DFT results

AuRbCl4 in C2/c was studied in revPBE, where its calculated minimum direct band gap equals 2.00 eV. Within PBEsol, at 300 K with vibrations, on the crystal relaxed again in that, rhodochrosite (MnCO3) is found to have a mean atomic volume of 10.1 Å3/atom. In experiments on it, the volume is 10.29 Å³/atom (295 K, diffraction). Within rev-vdW-DF2, MnP-type NiSi in Pnma is found to have a formation enthalpy of -0.50 eV per atom. In experiments on NiSi (Pnma), the formation enthalpy is -20.6 kcal/mol (298 K). Ag2Y in I4/mmm was studied in revPBE+D3, where its mean atomic volume equals 20.4 Å3/atom.